Within r2SCAN meta-GGA, Zr4S7Se (R3m) is found to have a calculated band gap of 0.7 eV. the scandium yttrium oxide ScYO₃ (P3m1, No. 156) (at 10 GPa) was studied in r2SCAN meta-GGA (remark: doubtful), where its calculated band gap equals 4.3 eV. As measured, ScYO3 (amorphous) has a band gap of 6.0 eV (film). Within DFT-LDA, the cesium lithium bismuth bromide Cs₂LiBiBr₆ (P4/mmm, No. 123) (lattice parameters set to Cs₂LiBiI₆ values) is found to have a calculated band gap of 1.0 eV. ScN (scandium nitride) (Fm3̄m, No. 225) (ε_[111] = +1%, uniaxial) was studied in DFT (PBE), where its calculated band gap equals 0.0 eV. In experiments on unstrained ScN (Fm-3m), the band gap is 0.9 eV. Within HSE06@PBE, NaAlH₄ (sodium aluminum hydride) (I4₁/a, No. 88) ((001) plane strained biaxially by -4.5%) is found to have a calculated band gap of 5.5 eV. Within PBE+rVV10L, a sheet of Hf3TaS6Se2 is found to have a calculated band gap of 0.0 eV. Within PBE0@PBE, WMoS2Se2 (Pm) (+3% biaxial strain in the (001) plane, other dimensions held) is found to have a calculated band gap of 1.6 eV. In the lab, WMoS2Se2 (alloy, P63/mmc) shows an optical gap of 1.74 eV (nanostructure, UV-Vis absorbance). Within HSE06 hybrid DFT, cubic perovskite yttrium orthoaluminate (at 2.5 GPa) is found to have a calculated band gap of 4.4 eV. Within GW (G₀W₀@PBE), the gallium aluminum phosphide Ga₂AlP₃ (P3m1, No. 156) is found to have a calculated band gap of 2.2 eV. A sheet of GeSc2Te4 (+2.4% uniaxial strain along a shortest lattice vector) was studied in SCAN, where its calculated band gap equals 1.0 eV. Within PBE0@PBE, Pb₂Se₂SnTe (I4mm, No. 107) (ε_[100] = -1.5%, uniaxial) is found to have a calculated band gap of 0.4 eV. Within HSE06@PBE, the lanthanum bismuth oxide LaBi₃O₈ (Cm, No. 8) (biaxially strained by +4.5% in the (100) plane, cell otherwise fixed) is found to have a calculated band gap of 1.6 eV.